Ag4InSn3Sb4 (space group Pm)
functional: optB88-vdW
remark: doubtful: the k-mesh, or the interpolation on it, may be too coarse
density of states within about 0.4 eV of the Fermi level: 0.423 states/eV per atom

TaBiSrBaO6 (space group Cm, No. 8)
functional: DFT (PBEsol)
calculated band gap: 2.36 eV

SnAgZr4C2 (space group P-6m2, No. 187)
functional: DFT (PBEsol)
elastic constant C44: 40.84 GPa
Poisson's ratio (Hill average): 0.303
longitudinal speed of sound in a polycrystal: 5.334 km/s
transverse speed of sound in a polycrystal: 2.837 km/s
elastic Debye temperature: 365.5 K

LiI (space group P-3m1), -0.5% uniaxial strain along [1-100]
functional: r2SCAN+D3(BJ)
volume: 31.9 Å³ per atom
observed: unstrained LiI (Fm-3m): volume 27.00 Å³/atom (diffraction)

ZnHg2CdTe4 (space group P-4m2, No. 115), +2% (110) biaxial strain
functional: Stillinger-Weber (force field)
remark: without LO-TO splitting
highest zone-center phonon frequency: 253 cm⁻¹

PtK2SeS (space group C2/c, No. 15)
functional: DFT-LDA
calculated band gap: 0.96 eV

Y2MgB6 (space group P6/mmm, No. 191)
functional: DFT (PBEsol)
volume: 11.1 Å³ per atom

Mg2AsN3 (space group Cmc2_1, No. 36)
functional: DFT (PBEsol)
hole mass (harmonic mean over directions): 1.288 m_e
shear modulus (Hill average): 70.47 GPa
Young's modulus (Hill average): 180.1 GPa
Poisson's ratio (Hill average): 0.278
longitudinal speed of sound in a polycrystal: 7.754 km/s

ZnHgMgSe3 (space group P3m1, No. 156), -3% biaxial strain parallel to (11-20), zero out-of-plane strain
functional: DFT (PBEsol)
lowest optical phonon at the zone centre (negative if imaginary): 19.39 cm⁻¹

molybdenum mononitride (space group P6_3/mmc, No. 194), +1.2% (11-20) biaxial strain
functional: HSE06 hybrid DFT
density of states within about 0.2 eV of the Fermi level: 0.285 states/eV per atom
energy relative to the unstrained cell: 7.463 meV/atom
mean in-plane stress, positive in tension: 10.00 GPa

TaCrSrBaO6 (space group F-43m, No. 216), under 4 GPa pressure
functional: MACE-MPA-0 (machine-learned potential)
remark: not the ground state
lowest optical phonon at the zone centre (negative if imaginary): 34.08 cm⁻¹

silicon carbide (space group P-6m2, No. 187), +1% [11-20] uniaxial strain, lateral dimensions fixed
functional: r2SCAN+rVV10
calculated band gap: 2.02 eV
observed: unstrained SiC (hexagonal, P63mc): band gap 3.26 eV